Computed values

YAg2P2 (I4/mmm) was studied in DFT-PBE (remark: without LO-TO splitting), where its highest zone-center phonon equals 291 cm⁻¹.
Within DFT-PBE, CoAg (P4/nmm) (remark: without LO-TO splitting) is found to have a highest zone-center phonon of 255 cm⁻¹.
Within DFT-PBEsol, cubic perovskite YAlO3 (Pm-3m) (remark: without LO-TO splitting) is found to have a highest zone-center phonon of 797 cm⁻¹.
Within MACE-MPA-0 (machine-learned potential), WReO6 (Pmma) (remark: without LO-TO splitting) is found to have a highest zone-center phonon of 946 cm⁻¹.
Na3Cl2Br (P-6m2) was studied in DFT-PBEsol (remark: without LO-TO splitting), where its highest zone-center phonon equals 241 cm⁻¹.
Cd2InVAs4 (I-4) was studied in PET-OMAD-S (machine-learned potential) (remark: without LO-TO splitting), where its highest zone-center phonon equals 326 cm⁻¹.
Within PET-OMat-S (machine-learned potential), Cr3SiO8 (Pmmm) (remark: without LO-TO splitting) is found to have a highest zone-center phonon of 743 cm⁻¹.
MoSeTe (P-6m2) (-3% biaxial strain in the (0001) plane) was studied in rVV10 (remark: without LO-TO splitting), where its highest zone-center phonon equals 327 cm⁻¹.
Within PET-OMat-S (machine-learned potential), TaNb5N6 (Pmm2) (remark: without LO-TO splitting) is found to have a highest zone-center phonon of 648 cm⁻¹.
Within PET-OMat-S (machine-learned potential), Li6CS (P-6m2) (remark: without LO-TO splitting) is found to have a highest zone-center phonon of 561 cm⁻¹.
Within PBE+D3(BJ), In2SeS (P-6m2) (remark: without LO-TO splitting) is found to have a highest zone-center phonon of 273 cm⁻¹.
Within SevenNet-l3i5 (machine-learned potential), BaAl2HfO6 (I-42m) (remark: without LO-TO splitting) is found to have a highest zone-center phonon of 672 cm⁻¹.
SbBN2 (P-3m1) was studied in rev-vdW-DF2 (remark: without LO-TO splitting), where its highest zone-center phonon equals 734 cm⁻¹.
ordered InP0.25Sb0.75 (Pmm2) was studied in MACE-MPA-0 (machine-learned potential) (remark: without LO-TO splitting), where its highest zone-center phonon equals 284 cm⁻¹.
Within PET-OMat-S (machine-learned potential), SrCaAsI (Pmm2) (remark: without LO-TO splitting) is found to have a highest zone-center phonon of 228 cm⁻¹.
Within CHGNet 0.3.0+D3(BJ) (machine-learned potential), CdI2-type HfSe2 (-1.5% biaxial strain in the (0001) plane) (remark: without LO-TO splitting) is found to have a highest zone-center phonon of 207 cm⁻¹.
Within DFT-r2SCAN, Si2GeSn (R3m) (+2.4% uniaxial strain along [1-100]) (remark: doubtful: differences from other cells or methods may come from unequal k-meshes, smearings or other settings; without LO-TO splitting) is found to have a highest zone-center phonon of 385 cm⁻¹.
Within DFT-r2SCAN, InAlNAs (Pmm2) (remark: without LO-TO splitting) is found to have a highest zone-center phonon of 595 cm⁻¹.
InGa3N3As (P3m1) was studied in GFN1-xTB (tight binding) (remark: without LO-TO splitting), where its highest zone-center phonon equals 483 cm⁻¹.
Within PET-MAD-S 1.6 (machine-learned potential), CsCl-type CsH (Pm-3m) (remark: without LO-TO splitting) is found to have a highest zone-center phonon of 426 cm⁻¹.
cubic ScN (+4.5% biaxial strain in the (001) plane) was studied in SCAN (remark: without LO-TO splitting), where its highest zone-center phonon equals 363 cm⁻¹. Experimentally, ScN (Fm-3m) has a highest zone-centre phonon of 340.7 cm⁻¹ (film, spectroscopic ellipsometry).
δ-WN (P-6m2) was studied in DFT-PBE (remark: without LO-TO splitting), where its highest zone-center phonon equals 455 cm⁻¹.
Within PET-OMat-S (machine-learned potential), ordered Zr0.5Ti0.5Si0.75Ge0.25 (Pm) (remark: without LO-TO splitting) is found to have a highest zone-center phonon of 403 cm⁻¹.
AgSn (Pm-3m) (on the lattice of AgPb) was studied in MACE-MPA-0 (machine-learned potential) (remark: without LO-TO splitting), where its highest zone-center phonon equals 53 cm⁻¹.